Computed values

cubic elpasolite Cs2KMnF6
functional: optB86b-vdW
Mn spin magnetic moment m_s: 3.17 μB

beta-manganese monoboride
functional: AM05
Mn spin magnetic moment m_s: 1.67 μB

h-yttrium manganite (P63cm, #185)
functional: MS2
Mn spin magnetic moment m_s: 3.09 μB
experiment: ordered moment 3.24 μB (hexagonal, for Mn, 6 K, neutron powder diffraction)

NaMnF3 (Pnma)
functional: PBE+D3
Mn spin magnetic moment m_s: 4.14 μB

MnB4 (P21/c)
functional: rVV10
Mn spin magnetic moment m_s: 0.00 μB

hetaerolite (zinc manganite)
functional: LAK
Mn spin magnetic moment m_s: 3.31 μB

MnSn2 (I4/mcm)
functional: BEEF-vdW
Mn spin magnetic moment m_s: 3.13 μB
experiment: ordered moment 2.33 μB (for Mn)

LuMnO3 (P63cm)
functional: RPBE
Mn spin magnetic moment m_s: 3.11 μB
experiment: ordered moment 3.7 μB (hexagonal, for Mn, 4.2 K)

manganese bismuth telluride (Bi2MnTe4) (R-3m, #166)
functional: r²SCAN+D3
remark: D3 may have made this false
Mn spin magnetic moment m_s: 4.47 μB
experiment: ordered moment 4.04 μB (for Mn, 10 K, neutron powder diffraction)

Mn5Si3O12 (Ia-3d, #230)
functional: PBE0
Mn spin magnetic moment m_s: 4.39 μB

alpha-MnMoO4 (C2/m)
functional: BLYP
Mn spin magnetic moment m_s: 3.99 μB

braunite Mn7SiO12
functional: SCAN
Mn spin magnetic moment m_s: 4.14 μB

C1b MnPtSn
functional: vdW-DF3-opt2
Mn spin magnetic moment m_s: 3.65 μB
experiment: ordered moment 3.52 μB (cubic half-Heusler, for Mn, 2 K, powder neutron diffraction)

cesium manganese bromide (CsMnBr3) (P63/mmc, #194)
functional: revPBE+D3
remark: D3 may have made this false
Mn spin magnetic moment m_s: 4.38 μB
experiment: ordered moment 3.3 μB (for Mn, extrapolated to 0 K, by neutron scattering)

L12-ordered Mn3Ir
functional: MS2
Mn spin magnetic moment m_s: 3.00 μB
experiment: ordered moment 2.6 μB (L12 (AuCu3 type), for Mn)

CdCl2-type manganese(II) chloride
functional: LAK
Mn spin magnetic moment m_s: 4.50 μB